- NaLaHf₂Te₆ in #38: PBE theoretical band gap 0.00 eV
- In₂PSb in #156, +1% biaxial (11-20) strain at constant perpendicular cell length: MACE-MPA-0 (machine-learned potential) energy relative to the unstrained cell 2.194 meV/atom, mean in-plane stress, positive in tension 1.106 GPa
- ZrHfSi₂O₈ in #44: SevenNet-0+D3(BJ) (machine-learned potential) volume 10.3 Å³ per atom
- Y₂HgP₂Br₂ in #160: r2SCAN density 4.788 g/cm³, mean distance to the nearest neighbour 2.694 Å, lattice constant a 8.253 Å, lattice constant c 21.17 Å, mean distance from the Hg site to its first shell of neighbours 2.496 Å
- ScYN₂ in #123: PET-MAD-S 1.6 (machine-learned potential) bulk modulus 162 GPa
- SnBi in #119: PBE density of states within about 0.2 eV of the Fermi level 0.540 states/eV per atom, mean Fermi velocity 10.52 10⁵ m/s, energy relative to the Cmce structure 2.49 meV/atom
- Ag₈VO₆ in #185: r2SCAN net moment 0.00 μB per atom
- HfSiO₄ in #46, under uniaxial strain of +1% in the [100] direction: r2SCAN (remark: doubtful) hole mass (harmonic mean over directions) 2.323 m_e
- Sn₃Ge₄Si₃ in #8: vdW-DF-C09 energy of formation 0.10 eV per atom
- LaAlO₃ in #156: GW (G0W0@PBE) theoretical band gap 3.15 eV [experiment: LaAlO3 (R-3c): band gap = 5.6 eV (single crystal, optical measurement)]
- GaAlAsSb in #156, -2% (0001) biaxial strain: PBE+D3(BJ) energy relative to the unstrained cell 9.572 meV/atom, mean in-plane stress, positive in tension -3.022 GPa
- KLiBi₂O₆ in #155: HSE06@PBE theoretical band gap 0.88 eV
- TiSiO₄ in #5, -1% (010) biaxial strain: optB88-vdW theoretical smallest direct gap 3.531 eV
- monoclinic TiO: LDA lattice constant a 9.140 Å, lattice constant b 4.090 Å, lattice constant c 5.712 Å, density 5.204 g/cm³, mean distance to the nearest neighbour 2.003 Å, β of the conventional cell 107.4 ° [experiment: a = 9.34 Å (diffraction, on the paper's own axes), density = 4.93 g/cm³ (α, monoclinic, theoretical density)]
- In2PI in P-6m2, at 2 GPa: rev-vdW-DF2 (remark: doubtful: the gap is so narrow that the bands may be crossed or inverted) theoretical band gap 0.03 eV
- Al₈P₂N₃Sb₃ in #156: SCAN density of states within about 0.4 eV of the Fermi level 0.240 states/eV per atom
- FePtNi₂ in #47, -2.4% (001) biaxial strain: LDA longest distance from Pt to its first shell of neighbours 2.656 Å, strain normal to the (001) plane 2.644 %
- Co₂P in #225, lattice fixed to that of Ir₂P: LDA theoretical band gap 0.00 eV
- Sn₂HfTiO₆ in #38: PBEsol mean electron mass 0.96 electron masses
- SiO2 in C2221, -3% biaxial strain in the (100) plane: non-SCC DFTB (tight binding) volume 12.9 Å³ per atom [experiment: unstrained SiO2 (C2221): volume = 15.08 Å³/atom (diffraction)]
- In₃Ga₂Al₃P₈ in #8, -1.5% (001) biaxial strain: r2SCAN volume 21.8 Å³ per atom
- TaPt₂Te₆ in #12, at a pressure of 1.5 GPa: r2SCAN+rVV10 density of states within about 0.2 eV of the Fermi level 0.444 states/eV per atom
- TiMo₃S₆Se₂, 2D form: PBE (remark: doubtful) ionization potential 5.77 eV
- TiNbCrN3 in P3m1: r2SCAN density of states within about 0.4 eV of the Fermi level 0.355 states/eV per atom, spin polarisation near the Fermi level -13.95 %, largest spin moment on one atom 2.578 μB